We ran GFN1-xTB (tight binding) on NiCoSi₂ (space group Pmn2₁) ((100) in-plane biaxial strain of -2%) and found that its atomic volume is 12.7 Å3/atom.

When MnK₅O₄ (space group Pmn2₁) is calculated with PBE+U, the atomic volume is 19.8 Å3/atom.

When a sheet of SnTi2TeS2Se3 is calculated with r2SCAN, the calculated E_gap is 0.00 eV.

When VSbO₅ (space group Amm2) (+6.75% shear, axes [001] and [010]) is calculated with SCAN, the calculated E_gap is 0.92 eV.

We ran PBEsol on CuLi₂Br₃ (space group P-3m1) and found that its C33 is 60.32 GPa, its C44 is 13.30 GPa, its ν (Hill average) is 0.329, its isotropic aggregate VP is 3.562 km/s, its transverse acoustic velocity vT in polycrystalline form is 1.800 km/s and its Debye temperature (elastic) is 223.2 K.

When ordered Sc₀.₇₅In₀.₂₅N (space group R-3m) is calculated with HSEsol, the calculated Eg^dir is 2.780 eV.

When PtSn₄Te₁₀ (space group P-3m1) is calculated with LDA, the density of states N(E) averaged over approximately EF ± 0.4 eV is 0.564 states/eV per atom.

We ran LDA on β-ZnNi (space group Pm-3m) and found that its atomic volume is 11.0 Å3/atom. In experiments on it, the volume is 12.30 Å³/atom (diffraction).